DFT results

α-aluminium fluoride (R-3c) by SevenNet-l3i5 (machine-learned potential) → volume 11.5 Å^3/atom; vs experiment: volume 10.90 Å³/atom (diffraction)
B2 CuZr, [110] axis strained uniaxially by +0.5% by PBEsol → volume 16.8 Å^3/atom
NiPt (P2), -0.8% uniaxial strain along [001] by MACE-MPA-0 (machine-learned potential) → volume 13.5 Å^3/atom
wurtzite gallium(III) nitride, under biaxial strain of +0.5% in the (0001) plane by PET-OMAD-S (machine-learned potential) → volume 11.5 Å^3/atom; vs experiment: unstrained GaN (P63mc): volume 11.52 Å³/atom (diffraction)
zinc(II) oxide (F-43m) by PBEsol → volume 11.8 Å^3/atom; vs experiment: ZnO (P63mc): volume 11.90 Å³/atom (298 K, diffraction)
Lu2O6ScY (R32), 3 GPa by PBEsol → volume 12.9 Å^3/atom
cadmium(II) oxide (F-43m), under biaxial strain of -2% in the (110) plane by PBEsol → volume 16.1 Å^3/atom; vs experiment: unstrained CdO (Fm-3m): volume 12.95 Å³/atom (diffraction)
LaNaO6Sn2 (Fm-3m) by PET-MAD-S 1.6 (machine-learned potential) → volume 13.1 Å^3/atom
RuNi2Ge (Fm-3m) by vdW-DF → volume 13.1 Å^3/atom
CrFeB8 (P2/m) by PBEsol → volume 7.1 Å^3/atom
lanthanum yttrium oxide (P3m1), 20 GPa by LDA → volume 12.8 Å^3/atom
Ba2O9SrTi3 (P4mm), under biaxial strain of -0.8% in the (001) plane by LDA → volume 11.9 Å^3/atom
dinickel boride (I4/mcm), under biaxial strain of +2% in the (100) plane by PET-OMAD-S (machine-learned potential) → volume 8.7 Å^3/atom; vs experiment: unstrained Ni2B (I4/mcm): volume 8.82 Å³/atom (diffraction)
O8Sc4Si (C2/m), 1.5 GPa by PBEsol → volume 11.2 Å^3/atom
LiO2Sb (P3m1), 1 GPa by PBE+D3(BJ) → volume 14.5 Å^3/atom
AlIn2PSb2 (C2/m) by PET-MAD-S 1.6 (machine-learned potential) → volume 25.9 Å^3/atom
Cs4HFCl2 (Cmmm) by PBE → volume 34.6 Å^3/atom
tantala (I4/mmm) by MACE-MPA-0 (machine-learned potential) → volume 19.0 Å^3/atom; vs experiment: Ta2O5 (Pmmm): volume 12.73 Å³/atom (diffraction)
Se4SnV (Pc) by PBEsol → volume 22.1 Å^3/atom
Cd5Ga3 (Pmmm), under biaxial strain of +1% in the (010) plane by PET-MAD-S 1.6 (machine-learned potential) → volume 20.6 Å^3/atom
PbGe (F-43m) by LDA → volume 30.4 Å^3/atom
BCFe2Ru (Pnnm) by PBE → volume 9.2 Å^3/atom
AlGaN2 (P3m1), under biaxial strain of -1% in the (0001) plane by PET-MAD-S 1.6 (machine-learned potential) → volume 10.7 Å^3/atom
As2In6NPSb2 (Cm) by r2SCAN → volume 27.4 Å^3/atom